V2WTa2C5 (space group R3m), neutral point defect W(Ta) (site 1 of 2), 40-atom cell
functional: DFT-r2SCAN
average outward breathing displacement of the defect's nearest neighbours: -0.018 Å
largest host-atom relaxation distance: 0.103 Å

rock-salt ScN (space group Fm-3m)
functional: DFT-r2SCAN
unit-cell parameter a: 13.49 Å
experiment: a = 4.509 Å (diffraction)